{"formula": "CdZnSe2", "sg": "#156", "case": "(11-20)-oriented surface, 8.3 Å thick film", "xc": "r²SCAN", "calculated Eg (direct) [eV]": 2.211, "expt.": "bulk CdZnSe2 (alloy, F-43m): band gap = 2.1 eV (experimental value quoted from Adachi's 2009 compilation)"}
{"formula": "stishovite (SiO2)", "sg": "#136", "case": "N_O, 6.25% N doping, +1% biaxial strain in the (001) plane", "xc": "GGA-PBEsol", "total spin moment ms of the cell [Bohr magnetons]": 1, "maximum local spin moment [Bohr magnetons]": 0.528}
{"formula": "InGaP2", "sg": "#156", "case": "(11-20)-oriented surface, 8.0 Å thick film", "xc": "PBE+D3", "calculated Eg (direct) [eV]": 1.837, "expt.": "bulk Ga0.5In0.5P (alloy, F-43m): band gap = 1.9 eV (298 K, direct, random alloy (disordered Ga/In))"}
{"formula": "TaNbCP", "sg": "#187", "case": "(11-20)-oriented surface, 6.1 Å thick film", "xc": "GGA-PBE", "remark": "doubtful: the cells may differ in a second way, such as a distortion that only some of them made, so their differences needn't come from the stated change", "E_surf [J/m²]": 0.33}
{"formula": "NiRhAs2Se6", "sg": "#5", "xc": "DFT-LDA", "density of states within about 0.4 eV of the Fermi energy [states/eV per atom]": 0.470}
{"formula": "AuInSn2", "case": "(110) film, about 7 Å thick (on the ordered crystal's own axes)", "xc": "r²SCAN", "remark": "doubtful", "density of states within about 0.2 eV of the Fermi energy [states/eV per atom]": 0.471}
{"formula": "KZnBi", "sg": "#129", "case": "neutral Bi_Zn, 24-atom cell, chemical potentials of the pure elements", "xc": "DFT-LDA", "remark": "doubtful: it includes the strain energy of another functional's geometry", "E_f [eV]": 0.46}
{"formula": "Zr2Au", "sg": "#139", "xc": "GGA-PBEsol", "remark": "doubtful", "density of states within about 0.2 eV of the Fermi energy [states/eV per atom]": 0.532}
{"formula": "Pb8C6SnGe", "sg": "F-43m", "xc": "r²SCAN", "remark": "doubtful: it includes the strain energy of another functional's geometry", "formation energy from the elements [eV atom⁻¹]": 1.30}
{"formula": "B2 LiMg", "xc": "PET-OMAD-S (machine-learned potential)", "volume [Å³/atom]": 19.8}
{"formula": "HgZnTe2", "sg": "#115", "case": "Bi_Te, with 12.5% bismuth", "xc": "GGA-PBEsol", "cell parameter a [Å]": 4.411, "c-axis lattice parameter [Å]": 6.423, "mean dopant-site bond length (CN = 4) [Å]": 2.732, "ΔV_atom/V_atom [%]": 0.450}
{"formula": "HfZrSe2Te2", "sg": "#6", "xc": "PBE+D3(BJ)", "volume [Å³/atom]": 26.5}
{"formula": "WAu", "sg": "Pm-3m", "xc": "GGA-PBE", "mean nearest-neighbor separation [Å]": 2.799, "cell parameter a [Å]": 3.232, "average distance from W to its 8 nearest neighbors [Å]": 2.799, "average distance from Au to its 8 nearest neighbors [Å]": 2.799}
{"formula": "CoNiSi4", "sg": "#166", "case": "neutral Co_Si (10-fold site), 24-atom cell, chemical potentials of the pure elements", "xc": "DFT-LDA", "remark": "doubtful: it includes the strain energy of another functional's geometry", "E_f [eV]": 1.34}
{"formula": "RuO2", "sg": "#136", "case": "(100)-oriented surface, 11.2 Å thick film", "xc": "GGA-PBEsol", "work function [eV]": 5.67, "expt.": "RuO2 (P42/mnm): work function = 4.95 eV (uniformly oxidised above 600 C)"}
{"formula": "Zn4Se3O", "sg": "#38", "xc": "SevenNet-l3i5 (machine-learned potential)", "formation energy from the elements [eV atom⁻¹]": -0.73}
{"formula": "Se", "sg": "#152", "case": "Cl_Se, with 3.7% chlorine", "xc": "PBE+D4", "remark": "doubtful", "total spin moment ms of the cell [Bohr magnetons]": 0.035, "maximum local spin moment [Bohr magnetons]": 0.006}
{"formula": "SiP2", "sg": "Pbam", "xc": "HSE", "calculated electronic band gap [eV]": 1.28, "expt.": "optical gap = 1.89 eV (300 K, optical absorption)"}
{"formula": "AgPbSn", "sg": "#69", "case": "(110)-oriented surface, 9.9 Å thick film", "xc": "DFT-LDA", "remark": "doubtful", "density of states within about 0.2 eV of the Fermi energy [states/eV per atom]": 0.452}
{"formula": "CuZnO2", "case": "slab model of the (110) surface, ~8 Å slab cut parallel to {110} of the tetragonal parent structure, with Mg occupying the outermost Cu sites", "xc": "HSE03", "net spin moment [μB per atom]": 0.12}
{"formula": "ZrO2", "sg": "Pca21", "case": "(100) surface, 5.3 Å film", "xc": "GGA-PBE", "remark": "doubtful: it includes the strain energy of another functional's geometry", "E_surf [J/m²]": 1.22, "expt.": "ZrO2 (phase not stated): mean surface energy = 0.6 J/m²"}
{"formula": "TaFe3", "sg": "#225", "xc": "r²SCAN", "net spin moment [μB per atom]": 1.46}
{"formula": "YTi2Ga4", "sg": "#139", "case": "(101)-oriented surface, 12.5 Å thick film", "xc": "r²SCAN", "work function [eV]": 4.51}
{"formula": "CdZnSSe", "sg": "#160", "case": "neutral V_S, 28-atom supercell", "xc": "HSE06@PBE", "calculated maximum gap around the Fermi energy [eV]": 2.675, "calculated energy separation between the highest filled and lowest empty states [eV]": 2.675, "expt.": "Cd0.5Zn0.5S0.5Se0.5 (wurtzite, P63mc): band gap = 2.43 eV (film, 300 K, optical transmission)"}
{"formula": "Pt3Cu", "sg": "#47", "case": "(110)-oriented surface, 9.0 Å thick film", "xc": "GGA-PBE", "work function [eV]": 5.50}
{"formula": "HfSiC2", "sg": "R3m", "case": "Al substituting for Si, 1 in 7", "xc": "GGA-PBEsol", "cell parameter a [Å]": 3.304, "c-axis lattice parameter [Å]": 16.62, "mean dopant-site bond length (CN = 4) [Å]": 2.103, "ΔV_atom/V_atom [%]": 1.015}
{"formula": "AgGaNBr", "sg": "#160", "case": "(11-20)-oriented surface, 6.7 Å thick film", "xc": "PBE+D3", "electron affinity (EA) [eV]": 4.77}
{"formula": "NbMoSe2Te2", "sg": "P3m1", "case": "Fe substituting for Mo, 1 in 4", "xc": "r²SCAN", "density of states within about 0.4 eV of the Fermi energy [states/eV per atom]": 0.444, "electron spin polarization in an energy window around EF [%]": -28.42, "total spin moment ms of the cell [Bohr magnetons]": 0.109, "maximum local spin moment [Bohr magnetons]": 2.665}
{"formula": "RuIr3O8", "sg": "Cmmm", "xc": "SevenNet-l3i5 (machine-learned potential)", "formation energy from the elements [eV atom⁻¹]": -0.84}
{"formula": "ZrTaB2", "sg": "#166", "xc": "PET-MAD-S 1.6 (machine-learned potential)", "remark": "without LO-TO splitting", "highest-frequency Γ mode without LO–TO splitting [cm⁻¹]": 562}
{"formula": "In2PAs", "sg": "#160", "case": "(11-20)-oriented surface, 10.7 Å thick film", "xc": "r²SCAN", "ionisation energy [eV]": 5.25}
{"formula": "SbSeI", "sg": "#62", "case": "neutral V_Se, 24-atom supercell", "xc": "r2SCAN+D3(BJ)", "average outward movement of the atoms coordinating the defect site [Å]": -0.177, "maximum host-atom displacement [Å]": 0.545}